Simulation summary

We ran PET-MAD-S 1.6 (machine-learned potential) on Ti2TaGe6 (C222) and found that its mean atomic volume is 16 Å³ per atom.
We ran r2SCAN on InGaAl2N4 (C2/m) and found that its mean atomic volume is 10 Å³ per atom.
We ran SevenNet-0 (machine-learned potential) on HfNiBi (F-43m) (+1.5% biaxial strain in the (110) plane) and found that its mean atomic volume is 21 Å³ per atom.
When Sc2GeSe (R-3m) is calculated with r2SCAN-L, the mean atomic volume is 21 Å³ per atom.
When ZnPbAs2 (I-42d) (at 2 GPa) is calculated with optB88-vdW, the mean atomic volume is 27 Å³ per atom.
When Nb2Co (I4/mcm) is calculated with optB88-vdW, the mean atomic volume is 16 Å³ per atom.
We ran r2SCAN+rVV10 on Ba2Ag5YSe5S (Cm) and found that its mean atomic volume is 25 Å³ per atom.
We ran r2SCAN on Ga2AlAsSe2S (Cm) and found that its mean atomic volume is 24 Å³ per atom.
We ran LDA on GeH2 (P43212) and found that its mean atomic volume is 11 Å³ per atom.
We ran r2SCAN-L on Y6C2NO3 (C2/m) (at 2 GPa) and found that its mean atomic volume is 15 Å³ per atom.
We ran rVV10 on ZnNS3 (C2/m) and found that its mean atomic volume is 18 Å³ per atom.
When Al2AsPSe8 (C2) is calculated with SevenNet-0+D3(BJ) (machine-learned potential), the mean atomic volume is 25 Å³ per atom.
When HfNi2Si2 (I4/mmm) is calculated with MS-PBEl, the mean atomic volume is 13 Å³ per atom.
We ran TM on TiCu2Ga (Fm-3m) and found that its mean atomic volume is 13 Å³ per atom.
When Zr2RuSi2 (Immm) (+0.5% uniaxial strain along [001]) is calculated with HSE06, the mean atomic volume is 17 Å³ per atom.
When ZrMn2B4 (Imm2) is calculated with PBEsol (remark: doubtful: it relaxed to a cell whose proportions differ from the given one's by over 8%), the mean atomic volume is 9 Å³ per atom.
When Bi2ScO4F (C2/m) is calculated with r2SCAN, the mean atomic volume is 14 Å³ per atom.
When K3NaCu2As2 (Pm) is calculated with HSE06, the mean atomic volume is 27 Å³ per atom.
We ran PBEsol+D3(BJ) on AgInI4 (I-4) (at 3 GPa) and found that its mean atomic volume is 32 Å³ per atom.
We ran LDA on PdAg7 (Fm-3m) and found that its mean atomic volume is 16 Å³ per atom.
When MgZrNi2 (Fm-3m) is calculated with PET-MAD-S 1.6 (machine-learned potential), the mean atomic volume is 15 Å³ per atom.
We ran PBEsol on Ta2O5 (Cmmm) (at 9 GPa) and found that its mean atomic volume is 13 Å³ per atom. In experiments on Ta2O5 (Pmmm) at ambient pressure, the volume is 12.73 Å³/atom (diffraction).
When Ga2AlPAs2 (P3m1) (-0.75% biaxial strain in the (0001) plane) is calculated with PBEsol, the mean atomic volume is 22 Å³ per atom.
We ran r2SCAN on Hf2V2N3 (I4/mmm) and found that its mean atomic volume is 11 Å³ per atom.